tetragonal PdAuTe2 (space group P4/mmm) / r2SCAN+rVV10 / atomic volume 23 Å³/atom
cubic LaAc3 (space group Pm-3m) / DFT-PBE / crystallographic density Dx 7.87 g/cc / cohesive energy per atom 3.81 eV per atom / density of states at the Fermi energy 2.12 per eV per atom
orthorhombic CaCuAl2 (space group Cmcm), (010) surface plane / DFT-r2SCAN / r²SCAN adsorption energy E_ads of molecularly adsorbed N2 -0.71 eV
trigonal Hf2ON2 (space group P3m1) / DFT-HSE06 / magnetic moment 0.0 μB/atom
trigonal YCu2P2 (space group P-3m1) / DFT-PBEsol / crystallographic density Dx 5.65 g/cc / density of states at the Fermi energy 0.45 per eV per atom
CsIr2P2 (space group I4/mmm), (001) surface, another cut / r2SCAN+rVV10 / surface formation energy 0.8 J m-2
crystal of WSe2 grown at anion share 0 and a temperature of 600 °C, with arsenic doping of 10^20.25 per cm³ / VASP (PBEsol with hybrid band edges) (remark: an upper limit) / log₁₀ of the concentration of compensating charges in cm⁻³ 12
LiMgPO4 (space group Cmcm) / DFT-r2SCAN / crystallographic density Dx 3.10 g/cc / decomposition energy (negative if stable) 13 meV/atom / cohesive energy per atom 5.34 eV per atom
BiOBr2 (space group I4/mmm) / r2SCAN+rVV10 / crystallographic density Dx 5.81 g/cc / cohesive energy per atom 3.00 eV per atom
0.6 µm layer of doped (1 × 10¹⁵/cm³) Al3GaAs4 / band-to-band tunnelling in the simulated diode, from HSE06-matched PBE bands (remark: an upper limit) / log10 tunneling leakage at breakdown -20 A/cm²
trigonal LiLaNH (space group P3m1) / DFT-r2SCAN / atomic volume 17 Å³/atom
O in Al42Ga5In1N48 / HSE (32% exact exchange) / energy of formation from the unstrained binaries 16 meV per cation
tetragonal Y2Fe (space group I4/mcm) / DFT-PBE / magnetic moment 0.0 μB/atom
LiSi2BO6 (space group C2) / DFT-r2SCAN / crystallographic density Dx 2.66 g/cc / decomposition energy (negative if stable) 36 meV/atom / cohesive energy per atom 6.23 eV per atom
AlSb, doped with 10^18.7 cm⁻³ Ge, grown at 900 °C with anion share 0.4 / our DFT code (r2SCAN) (remark: in holes, at the solubility limit) / base-10 logarithm of the doping limit per cm³ 20.02
monoclinic CoNiGaGe (space group P2_1) / DFT-r2SCAN (remark: the magnetic order is undecided) / magnetic moment 0.0 μB/atom
ZrAl3-type Pd3Tl (space group I4/mmm), boron interstitial / DFT-r2SCAN / B–host binding energy for a single guest atom 0.97 eV / lattice volume expansion due to a single boron interstitial 9.2 Å3 / change in total cell magnetisation on addition of one boron atom 0.00 Bohr magnetons
crystal of SnS grown at anion share 1 and a temperature of 400 °C, with potassium doping of 10^19.1 per cm³ / our DFT code (r2SCAN) / log₁₀(p/cm⁻³) 19.81 / acceptor level above the valence band maximum 0.00141 eV / log₁₀ of the concentration of compensating charges in cm⁻³ 12.39 / supersaturation expressed as a chemical potential difference 0.0497 eV
tetragonal MgCuSn (space group P4/nmm) / DFT-r2SCAN / atomic volume 19 Å³/atom [experimental value: MgCuSn (F-43m): volume = 20.09 Å³/atom (diffraction)]
layer of GaSb on +0.9%-strained AlGa3Sb4, starting with the cation plane / DFT-PBEsol / strain magnitude in the barrier 1.09 %
ScNi4Al8 (space group I4/mmm) / DFT-r2SCAN / heat of formation -0.6 eV per atom
δ-molybdenum mononitride (space group P6_3mc) / r2SCAN+rVV10 / heat of formation -0.6 eV per atom [experimental value: MoN (phase not stated): formation enthalpy = -17 kcal/mol]
hexagonal boron nitride containing substitutional carbon at B(-1,0), B(1,2), N(0,1) and N(1,1), oxygen at N(-1,1) and beryllium at B(-1,1) under a strain of (+2.5%, +2.5%) / our DFT code (PBE) / E_ZPL 2.317 eV / electron–phonon coupling strength (Huang–Rhys factor S) 2.72 / spontaneous emission lifetime 13.9 ns / Stark dipole Δμ 13.2 D / ground-state-to-triplet energy gap 1.87 eV
rhombohedral Si5O(AsO4)6 (space group R-3), neutral vacancy on the oxygen sublattice, oxygen chemical potential at its upper limit / DFT-r2SCAN / formation enthalpy 2.3 eV
homoepitaxial Rh(100) film grown at 680 K and 3 ML/s / PBE hop and exchange barriers with kinetic Monte Carlo / share of atoms swapped into the seed layer 0.0 %
orthorhombic FeCo2Si6 (space group Immm) / DFT-r2SCAN (remark: the magnetic order is undecided) / maximum magnetic moment on an individual atom 0.67 Bohr magnetons / μ0M 0.00 T / abs(P(EF)) 0.0 % / energy advantage of parallel spin alignment over the best alternative arrangement -2 meV per magnetic atom
monoclinic Ga2ZrTeO8 (space group P2) / DFT-r2SCAN / atomic volume 11 Å³/atom
cubic Lu2Ni2O7 (space group Fd-3m) / DFT-r2SCAN / heat of formation -2.3 eV per atom
tetragonal Hf2CN (space group P4/mmm), (110) surface plane / RPBE / RPBE adsorption energy of H 0.27 eV / RPBE adsorption energy of N 0.28 eV / DFT-RPBE ΔΔE_ads(H − N) -0.01 eV
cubic NpN (neptunium mononitride) (space group Fm-3m), (100) surface plane / RPBE / E_ads(dissociated H2, adjacent fragments, RPBE) 0.60 eV
tetragonal DyTi2Ga4 (space group I4/mmm) / DFT-r2SCAN (remark: 4f moments left out) / magnetic moment 0.0 μB/atom
crystal of SnO grown at anion share 1 and a temperature of 300 °C, with thallium doping of 10^18.75 per cm³ / our DFT code (r2SCAN) / log₁₀(p/cm⁻³) 19.37 / base-10 logarithm of the equilibrium solubility in cm⁻³ 19.32 / supersaturation expressed as a chemical potential difference -0.0828 eV